Calculated properties

| Crystal | Symmetry | System | expt. | Method | Remark | Result |
|---|---|---|---|---|---|---|
| UFe2Si2 | I4/mmm | +0.75% isotropic strain within the (001) plane | - | DFT (LDA) | - | DOS within ~0.2 eV of EF 0.874 states/eV per atom; maximum local spin moment 0.000 Bohr magnetons; elastic strain energy 1.994 meV/atom; average in-plane stress (tensile positive) 3.144 GPa |
| NbNi3 | Pmmn | -3% uniaxial strain along [100] | - | r2SCAN+rVV10 | - | calculated energy band gap 0.00 eV |
| Cd4MgZnSe4Te2 | Pmm2 | at a pressure of 3 GPa | - | DFT-PBEsol | - | modulus of rigidity (Hill average) 14.01 GPa; VRH Young's modulus 39.07 GPa; Poisson's ratio (Voigt–Reuss–Hill average) 0.395; longitudinal wave velocity of the polycrystalline aggregate 3.780 km s⁻¹; shear sound speed (polycrystalline) 1.576 km s⁻¹ |
| ZnCdHg4S2Se4 | Cm | - | - | DFT-HSE06 | - | calculated energy band gap 0.70 eV |
| Pt4Ni3Ga | I4/mmm | - | - | MS-PBEl | - | DOS within ~0.2 eV of EF 0.732 states/eV per atom; spin polarization near EF -49.38 %; maximum local spin moment 0.936 Bohr magnetons |
| Al2Ni | Pnma | - | - | EAM (force field) | - | volume per atom 13.0 Å3/atom |
| Cd3Hg2ZnTe6 | P3m1 | +0.8% isotropic strain within the (0001) plane | - | DFT-HSE06 | - | lattice strain Δd/d0 of the (0001) planes -0.544 % |
| La2MnPd3P4 | P-4m2 | - | - | DFT-HSE06 | not the ground state; doubtful | volume per atom 18.1 Å3/atom |
| Mg3CdO4 | Pmmm | - | - | DD-r2SCANH | - | calculated energy band gap 4.65 eV |
| Ni6CuAgGa4 | I4/mmm | +1% isotropic strain within the (100) plane | - | DFT-HSE06 | - | calculated energy band gap 0.00 eV |
| Ruddlesden–Popper Sr3V2O7 | - | at a pressure of 4.5 GPa | - | DFT (LDA) | - | DOS within ~0.4 eV of EF 0.312 states/eV per atom; maximum local spin moment 0.000 Bohr magnetons |
| CClN | I4mm | at a pressure of 4 GPa | - | HSE06+D3 | - | lowest optical-branch frequency at the BZ center (negative for an imaginary mode) 184.5 cm⁻¹ |
| ScPb2TaO6 | P4/mmm | at a pressure of 4 GPa | - | vdW-DF-cx | doubtful | hole effective mass (harmonic mean over directions) 0.473 m_0 |
| MgHg2ZnTe4 | R3m | R3m ordered phase, 20% dissimilar pairs | - | mBEEF | - | calculated energy band gap 0.25 eV |
| BaAg2GeS3Se | P21 | - | - | HSE12 | - | calculated energy band gap 1.91 eV |
| RuCo2NiPtAl5 | Amm2 | - | - | DFT-HSE06 | - | formation enthalpy -0.72 eV/atom |
| CdGeAl2O5 | P3m1 | - | - | DFT (LDA) | doubtful: it includes the strain energy of another functional's geometry | formation enthalpy -2.12 eV/atom |
| FeRh4CuGa2 | P4/mmm | - | - | PET-OMat-S (machine-learned potential) | - | lowest optical-branch frequency at the BZ center (negative for an imaginary mode) 85.32 cm⁻¹ |
| Nb2MoAl7Co | Cm | - | - | AM05 | doubtful: it includes the strain energy of another functional's geometry | formation enthalpy -0.27 eV/atom |
| CoPt3Cu4 | C2/m | - | - | DFT-r2SCAN | - | calculated energy band gap 0.00 eV |
| Nb6Cr | C2/m | - | - | TM | - | calculated energy band gap 0.00 eV |
| CH3Cl3Sn | Pnma | at a pressure of 6 GPa | CH3Cl3Sn (Pnma) at ambient pressure: volume 20.38 Å³/atom (293 K, diffraction) | rVV10 | - | volume per atom 14.9 Å3/atom |
| TaRhAl5 | P4/mmm | - | - | DFT-r2SCAN | - | volumetric mass density 6.201 g/cm³; average nearest-neighbour interatomic distance 2.578 Å; unit-cell edge length a 4.132 Å; lattice parameter c 6.569 Å; average nearest-neighbor distance at the 12-coordinate Ta site 2.846 Å |
| LaIr2Zn2 | I4/mmm | - | - | DFT-HSE06 | - | calculated energy band gap 0.00 eV |
| SnHgSe2 | Cm | - | - | DFT-PBEsol | - | volume per atom 28.8 Å3/atom |
| CoNi12Li3 | P4/mmm | - | - | PBEsol+SOC | - | DOS within ~0.4 eV of EF 1.267 states/eV per atom; maximum local spin moment 1.699 Bohr magnetons; maximum on-site orbital magnetic moment (absolute value) 0.071 Bohr magnetons |
| InCu3Se2 | C2/m | - | - | MACE-MPA-0 (machine-learned potential) | without LO-TO splitting | ω_max(Γ) 208 cm⁻¹ |
| Cd2Zn2Se3Te | P3m1 | - | - | PET-OMat-S (machine-learned potential) | - | modulus of rigidity (Hill average) 17.64 GPa; VRH Young's modulus 46.76 GPa; elastic constant C11 65.09 GPa; elastic constant C12 33.11 GPa; elastic constant C13 30.28 GPa; elastic constant C33 86.85 GPa |
| InV4Cu3O12 | Im-3 | - | - | DFT-PBEsol | - | elastic constant C44 82.68 GPa; maximum local spin moment 0.428 Bohr magnetons; Poisson's ratio (Voigt–Reuss–Hill average) 0.314; longitudinal wave velocity of the polycrystalline aggregate 7.644 km s⁻¹; shear sound speed (polycrystalline) 3.982 km s⁻¹; Debye temperature (elastic) 626.6 K |
| FeMgSe | P-3m1 | - | - | DFT (LDA) | doubtful: it includes the strain energy of another functional's geometry | formation enthalpy -0.18 eV/atom |
| Ir2AgZn5 | I4/mmm | -1% uniaxial strain along [100] | - | DFT (LDA) | - | DOS within ~0.2 eV of EF 0.373 states/eV per atom |
| PtMnO2 | R-3m | with the lattice vectors of PtCoO2 | - | DFT-PBEsol | - | DOS within ~0.2 eV of EF 0.464 states/eV per atom; spin polarization near EF -73.02 %; maximum local spin moment 1.983 Bohr magnetons |